Calculated properties

At the HSE06 level, a 2D form of Hf1 S8 Ti1 Zr2 in Amm2, #38 (2-layer slab) (remark: doubtful) shows an E_vac − E_VBM of 6.92 eV.

At the LDA level, a 2D form of Se6 Sn1 Ti1 Zr1 (remark: doubtful) shows an E_vac − E_VBM of 5.70 eV.

According to HSE03, ordered GaTe0.25Se0.75 in P3m1, #156 has a calculated max. energy gap near EF of 1.064 eV and a calculated energy of the lowest unoccupied state relative to the highest occupied state of 1.064 eV.

At the LDA level, neutral interstitial carbon (C_i) in Mn in Fm-3m, #225 (pure-element reservoirs, 27-atom supercell) (remark: doubtful: it includes the strain energy of another functional's geometry) shows a defect formation energy of -1.04 eV.

As measured, TiO2 (rutile, P42/mnm) has a mean surface energy of 2.2 J/m² (surface enthalpy). According to rigid-ion Morse (force field), a (100) slab of rutile TiO2 (film thickness 11.5 Å) has a surface energy of 1.85 J/m2.

At the r²SCAN level, the (100) surface of YAl2N3 in P21/m (11.1 Å film) shows a nearest-neighbor distance averaged over all atoms of 1.948 angstrom, a distance between the top and bottom atomic planes of the slab of 9.987 angstrom and a separation of the closest pair of atoms of 1.808 angstrom.

According to PBEsol, a (100) slab of Ag1 Cu1 In4 (~10 Å thick, outermost In replaced by Sn) has a calculated band gap of 0.00 eV.

According to rVV10, Hf3 Mo2 N8 W3 in Pm, #6 (remark: doubtful: it includes the strain energy of another functional's geometry) has an E_form of -0.79 eV/atom.

According to PET-OMat-S (machine-learned potential), the (001) surface of Zr2TiC3 in Immm (4.9 Å film) has a surface energy of 3.04 J/m2.

According to optB88-vdW, a (001) slab of Co1 Fe2 Pd1 in Cmcm, #63 (film thickness 8.1 Å) has a calculated band gap of 0.00 eV.

At the PBEsol level, a 2D form of Hf1 O8 Ti1 V2 shows a net spin moment of 0.17 μB/atom.

According to PBE, PbSnSSe in R3m has a bulk modulus B of 38 GPa.

According to PBE, Co3 Mo3 W2 in C2, #5 has a calculated band gap of 0.00 eV.

According to PBEsol, the neutral indium vacancy (VIn) in ordered In0.5Al0.5Sb in Pmn2_1, #31 (32 atoms/cell) (remark: doubtful) has a total magnetization of the cell of 0.151 μB and a largest local magnetic moment (spin contribution) of 0.018 μB.

According to PBEsol, Ge substituting for C in HfZrC2 in R-3m (1 in 32) has a ΔE_sub of 2.86 eV.

At the PBE level, chromium on the tungsten site (CrW) in ordered Mo0.5W0.5Se2 in P-3m1, #164 (Cr doping level: 25%) (remark: doubtful) shows a calculated energy of the lowest unoccupied state relative to the highest occupied state of 0.195 eV.

At the PBE+D3(BJ) level, Sb2S2BrI in Pmn21 shows a static εr of 53.2.

At the PW91 level, Ag1 Cu1 Sc2 in Fm-3m, #225 (remark: doubtful: it includes the strain energy of another functional's geometry) shows a mixing energy relative to ScAg and ScCu in the Pm-3m structure of 24.49 meV/atom.

At the PBE level, a (110) slab of Ni1 W2 in I4/mmm, #139 (film thickness 9.0 Å) shows a D(E) averaged from about 0.2 eV below to about 0.2 eV above EF of 1.756 states/eV per atom.

According to PBEsol, Bi substituting for Cd in CdZnTe2 in P3m1 (1 in 9) has a lattice parameter a of 4.423 angstrom, a c of 7.439 angstrom, an average bond length at the dopant site (4 nearest neighbors) of 3.015 angstrom and a change in average atomic volume of 1.622 %.

In the lab, ZnS (F-43m) shows a shear modulus of 30.9 GPa (isotropic average of measured elastic constants), a Young's modulus of 74.5 GPa (zinc blende), a C11 of 104.62 GPa (β, single crystal), a C12 of 62.7 GPa (zinc blende), a C44 of 46.2 GPa (cubic ZnS structure) and a Poisson's ratio of 0.28 (Cleartran). According to SevenNet-0 (machine-learned potential), zinc-blende ZnS has a Voigt–Reuss–Hill shear modulus of 31.68 GPa, a Young's modulus (Voigt–Reuss–Hill average) of 82.80 GPa, a c11 of 98.60 GPa, a c12 of 57.90 GPa, a c44 of 42.62 GPa and a polycrystalline Poisson's ratio ν (Hill average) of 0.307.

At the SCAN level, a (110) slab of ordered Hf0.5Ti0.5O2 in I4_1md, #109 (film thickness 7.1 Å) shows an E_vac − E_VBM of 7.98 eV.

At the PBEsol level, Nb4 P4 S1 Se3 in C2, #5 shows an average volume per atom of 16.7 Å³/atom.

According to HSE06, Ca2NCl in R-3m has a calculated max. energy gap near EF of 3.464 eV and a calculated energy of the lowest unoccupied state relative to the highest occupied state of 3.464 eV.